## AgPbSeF in R-3m
r2SCAN+rVV10 results
heat of formation: -1.13 eV per atom

## Zr2SnS6 in P-31m
r2SCAN+rVV10 results
heat of formation: -1.31 eV per atom

## Rb2AgIrCl6 in Fm-3m
HSE06 under pressure (with r2SCAN+rVV10's cells and pressures) results
HSE06 band gap volume deformation potential: -0.49 eV
HSE06 minimum direct gap deformation potential dE_g^dir/d ln V: -0.49 eV

## Ba3Tm4O9 in R32
r²SCAN results
heat of formation: -3.56 eV per atom

## La2OS in R-3m
GGA-PBE results
atomic volume: 21.1 Å³/atom

## CdGaSiN3 in Cc
HSEsol results
atomic volume: 11.4 Å³/atom

## Ag2ZnSiS4 in Pc
GGA-PBE results
heat of formation: -0.51 eV per atom

## V2MoCl7 in C2/m
r2SCAN+U+rVV10 results
volumetric mass density: 3.28 g/cm3
energy above the convex hull of competing phases: 80 meV atom⁻¹

## Cd3GaSbTe3 in R3m
r2SCAN+D3 results
atomic volume: 33.0 Å³/atom

## Fe2NCl in Pna21
r2SCAN+rVV10 results
net magnetic moment μ: 0.00 μB per atom

## Si3As4 in P-43m
diffusion Monte Carlo on cohesion (with LDA's fixed nodes, against r2SCAN) results
ΔE_coh (DMC − DFT): -0.03 eV per atom

## (Se4S4)(Cl2)4 in I4
r2SCAN+D4 results
atomic volume: 31.8 Å³/atom

## Hg2PuF8 in C2
r²SCAN results
volumetric mass density: 8.00 g/cm3
cohesive energy per atom: 3.64 eV per atom

## Ti2SnS5 in P21/m
r2SCAN+rVV10 results
atomic volume: 22.2 Å³/atom

## monoclinic V2O3
r2SCAN+U+rVV10 results
heat of formation: -2.53 eV per atom
observed: V2O3 (karelianite, R-3c): formation enthalpy = -1226 kJ/mol (298 K)

## K4SeS2 in R-3m
r2SCAN+rVV10 results
lowest zone-center optical phonon frequency: 59 cm^-1
highest optical phonon frequency for q → 0 including the nonanalytic term: 251 cm^-1

## Sr3Co(CN)3 in P63/m
r²SCAN results
volumetric mass density: 3.78 g/cm3
energy above the convex hull of competing phases: -104 meV atom⁻¹
cohesive energy per atom: 5.47 eV per atom

## CsTl4 in I4/mmm
r²SCAN results
net magnetic moment μ: 0.00 μB per atom

## K2NaInAs2 in Ibam
HSE results
net magnetic moment μ: 0.00 μB per atom

## HfAuAl in F-43m
HSE results
theoretical smallest valence-to-conduction band separation at the same k-point: 1.13 eV

## Gd2NF2 in P-3m1
r²SCAN results
atomic volume: 14.7 Å³/atom

## BeSO4 in I-4
DD-r2SCANH results
theoretical band gap: 12.02 eV

## BiAs2Te3I3 in P31m
r²SCAN results
heat of formation: -0.22 eV per atom

## Sr2NiNbO6 in I4/m
HSE results
bandgap calculated with the HSE06 hybrid functional: 0.90 eV

## BaAl2Te4 in Cccm
the RPA on the volume (on PBEsol's orbitals) results
RPA equilibrium volume: 35.16 Å³/atom
observed: BaAl2Te4 (P4/nbm): volume = 34.77 Å³/atom (diffraction)

## Ca2Cl3F in P42/mcm
DD-r2SCANH results
DD-r²SCANH direct–fundamental gap difference Eg,dir − Eg: 0.00 eV

## Mn3Co2RhAs3 in Amm2
r²SCAN results
maximum atomic magnetic moment μ_max: 3.80 Bohr magnetons
spontaneous magnetization: 0.91 T
Fermi-level spin polarization magnitude: 22 %

## FeVO4 in P31c
r2SCAN+U results
heat of formation: -2.01 eV per atom
observed: FeVO4 (P-1): formation enthalpy = -2.0072 eV/atom (298 K)

## TlAl2SbO6 in C2/m
r2SCAN+rVV10 results
volumetric mass density: 5.37 g/cm3
energy above the convex hull of competing phases: 107 meV atom⁻¹
cohesive energy per atom: 5.27 eV per atom

## ordered PtI0.5Br1.5 in Cc
HSE06+D3 results
atomic volume: 26.1 Å³/atom

## HfNb2Al in P42/mmc
r²SCAN results
atomic volume: 18.4 Å³/atom

## MnFeAsTe in Pmm2
r2SCAN+rVV10 results
volumetric mass density: 5.52 g/cm3
energy above the convex hull of competing phases: 211 meV atom⁻¹
cohesive energy per atom: 3.62 eV per atom